{"compound": "ZnBe4Se5", "space_group": "I-4m2", "system": "temperature: 300, grain: 20", "method": "DFT-r2SCAN", "c-axis lattice thermal conductivity at room temperature from the Boltzmann transport equation with r2SCAN [W/mK]": 15.23}
{"compound": "MgMoN4W", "space_group": "R3m", "system": "temperature: 300", "method": "DFT-r2SCAN", "c-axis lattice thermal conductivity at room temperature from the Boltzmann transport equation with r2SCAN [W/mK]": 23.29, "lattice thermal conductivity enhancement on isotopic purification at room temperature (r2SCAN) [%]": 22.8}
{"compound": "AlGeLuO5", "space_group": "Pbam", "system": "temperature: 300", "method": "DFT-r2SCAN", "c-axis lattice thermal conductivity at room temperature from the Boltzmann transport equation with r2SCAN [W/mK]": 8.52}
{"compound": "BeO2Zn", "space_group": "I-42d", "system": "temperature: 300", "method": "DFT-r2SCAN", "c-axis lattice thermal conductivity at room temperature from the Boltzmann transport equation with r2SCAN [W/mK]": 23.47}
{"compound": "zircon-type AsO4Y", "system": "temperature: 300", "method": "DFT-r2SCAN", "c-axis lattice thermal conductivity at room temperature from the Boltzmann transport equation with r2SCAN [W/mK]": 18.03, "r2SCAN lattice thermal conductivity to linear CTE ratio κL/α at room temperature [MW/m]": 3.54}
{"compound": "rhombohedral AlLaO3", "system": "temperature: 300", "experiment": "thermal conductivity 11.5 W/(m K) (295 K, dc heated bar)", "method": "DFT-r2SCAN", "c-axis lattice thermal conductivity at room temperature from the Boltzmann transport equation with r2SCAN [W/mK]": 11.53}
{"compound": "Be6SiO8", "space_group": "Pmn21", "system": "temperature: 300", "method": "DFT-r2SCAN", "c-axis lattice thermal conductivity at room temperature from the Boltzmann transport equation with r2SCAN [W/mK]": 120.11}
{"compound": "CdGa4ON4", "space_group": "R3m", "system": "temperature: 300", "method": "DFT-r2SCAN", "c-axis lattice thermal conductivity at room temperature from the Boltzmann transport equation with r2SCAN [W/mK]": 8.83}
{"compound": "Al2GeO5", "space_group": "C2/c", "system": "temperature: 300", "method": "DFT-r2SCAN", "c-axis lattice thermal conductivity at room temperature from the Boltzmann transport equation with r2SCAN [W/mK]": 15.79}
{"compound": "Al2BeGeN4", "space_group": "Pmn2_1", "system": "temperature: 300", "method": "DFT-r2SCAN", "c-axis lattice thermal conductivity at room temperature from the Boltzmann transport equation with r2SCAN [W/mK]": 77.46}
{"compound": "B2BeO6Si", "space_group": "Fdd2", "system": "temperature: 300, grain: 20", "method": "DFT-r2SCAN", "c-axis lattice thermal conductivity at room temperature from the Boltzmann transport equation with r2SCAN [W/mK]": 44.74}
{"compound": "O4SbSc", "space_group": "I4_1md", "system": "temperature: 300", "method": "DFT-r2SCAN", "c-axis lattice thermal conductivity at room temperature from the Boltzmann transport equation with r2SCAN [W/mK]": 22.06, "r2SCAN lattice thermal conductivity to linear CTE ratio κL/α at room temperature [MW/m]": 5.21}
{"compound": "C3HgSi3", "space_group": "Pm-3n", "system": "temperature: 300", "method": "DFT-r2SCAN", "c-axis lattice thermal conductivity at room temperature from the Boltzmann transport equation with r2SCAN [W/mK]": 81.86}
{"compound": "CsPbRbSi", "space_group": "I4_1/a", "system": "temperature: 300", "method": "DFT-r2SCAN", "c-axis lattice thermal conductivity at room temperature from the Boltzmann transport equation with r2SCAN [W/mK]": 0.23}
{"compound": "BrIPd", "space_group": "P4_12_12", "system": "temperature: 300", "method": "DFT-r2SCAN", "c-axis lattice thermal conductivity at room temperature from the Boltzmann transport equation with r2SCAN [W/mK]": 0.61}
{"compound": "Ra2Sn", "space_group": "Fm-3m", "system": "temperature: 300", "method": "DFT-r2SCAN", "c-axis lattice thermal conductivity at room temperature from the Boltzmann transport equation with r2SCAN [W/mK]": 1.93}